DFT results

CuMnO<sub>2</sub> (space group P-1, No. 2), 4.5 GPa | r2SCANh | calculated E<sub>gap</sub> 1.70 eV
SnSSe (space group P3m1), -2.4% biaxial strain in the (0001) plane | rev-vdW-DF2 (remark: doubtful: the gap is so narrow that the bands may be crossed or inverted) | calculated E<sub>gap</sub> 0.10 eV [measured: SnSSe (alloy, P-3m1): band gap 1.59 eV (nanostructure, diffuse reflectance)]
Al3SbAs2 (space group P3m1) | HSE06@PBE | calculated E<sub>gap</sub> 1.24 eV
BiCsMn (space group P4/nmm, No. 129), using the RbMnBi cell parameters | hybrid DFT (HSE06) | calculated E<sub>gap</sub> 1.23 eV
MoSi<sub>6</sub>W<sub>2</sub> (space group C222, No. 21), +1.2% biaxial strain parallel to (100) | hybrid DFT (HSE06) | calculated E<sub>gap</sub> 0.33 eV
PbSSeSn (space group Pm, No. 6), -2.25% uniaxial deformation along [010], cell otherwise fixed | B3PW91 (remark: doubtful: the k-points may have missed a band edge, or a crossing of bands) | calculated E<sub>gap</sub> 1.39 eV
CuF<sub>6</sub>GaK<sub>2</sub> (space group Fm-3m, No. 225), 3 GPa | PBE+D3(BJ) | calculated E<sub>gap</sub> 0.00 eV
BiMnNa (space group P4/nmm, No. 129), -0.75% biaxial strain parallel to (110) | DFT (r2SCAN) | calculated E<sub>gap</sub> 0.78 eV
thallium lead triiodide (space group Pm-3m, No. 221), 6 GPa | hybrid DFT (HSE06) | calculated E<sub>gap</sub> 1.03 eV [measured: TlPbI3 (Cmcm) at ambient pressure: band gap 2.3 eV]
Ba3HfF10 (space group Pmmm), on the lattice of Pb3HfF10 | DFT-LDA | calculated E<sub>gap</sub> 4.91 eV
CuInSTe (space group I212121), +1.2% shear strain between [100] and [010] | DFT (PBE) | calculated E<sub>gap</sub> 0.00 eV
BiGeInTe<sub>4</sub>, two-dimensional (2D) nanosheet | HSEsol | calculated E<sub>gap</sub> 0.28 eV
ordered Sn<sub>0.25</sub>Ge<sub>0.5</sub>Si<sub>0.25</sub>O<sub>2</sub> (space group C2/m, No. 12), -0.5% biaxial strain parallel to (001) | DFT (PBEsol) | calculated E<sub>gap</sub> 1.91 eV
GdLaPd<sub>4</sub> (space group F-43m, No. 216), -2% biaxial strain parallel to (001) | DFT (PBEsol) | calculated E<sub>gap</sub> 0.00 eV
ordered Hg<sub>0.5</sub>Zn<sub>0.5</sub>S (space group R3m, No. 160) | HSE06@PBE | calculated E<sub>gap</sub> 1.28 eV
BaIn<sub>2</sub>O<sub>5</sub>Sr (space group Cc, No. 9), +1% uniaxial deformation along [100] | DFT (r2SCAN) | calculated E<sub>gap</sub> 1.46 eV
HfTi3O8 (space group Cm), +2.4% biaxial strain in the (010) plane | HSEsol | calculated E<sub>gap</sub> 4.38 eV
Ta3SbO10 (space group Pm), -1.6% uniaxial strain along [100] | HSE06@PBE | calculated E<sub>gap</sub> 3.58 eV
LuO<sub>8</sub>ScTa<sub>2</sub> (space group P2, No. 3) | r2SCAN0 | calculated E<sub>gap</sub> 6.93 eV
zinc-blende AlP (space group F-43m) | hybrid DFT (HSE06) | calculated E<sub>gap</sub> 2.34 eV [measured: band gap 2.45 eV (300 K)]
gallium chloride, two-dimensional (2D) nanosheet | hybrid DFT (HSE06) | calculated E<sub>gap</sub> 5.54 eV
Sn4S3Se4Te (space group P3m1), -1.5% uniaxial strain along [0001] | rev-vdW-DF2 | calculated E<sub>gap</sub> 0.00 eV
ordered In<sub>0.5</sub>Ga<sub>0.5</sub>AlO<sub>3</sub> (space group Cm, No. 8), +1.5% uniaxial deformation along [001], cell otherwise fixed | HSE06@PBE | calculated E<sub>gap</sub> 4.39 eV
ordered Ga<sub>0.5</sub>Al<sub>0.5</sub>As (space group Pmc2<sub>1</sub>, No. 26) | GW (G₀W₀@PBE) | calculated E<sub>gap</sub> 1.75 eV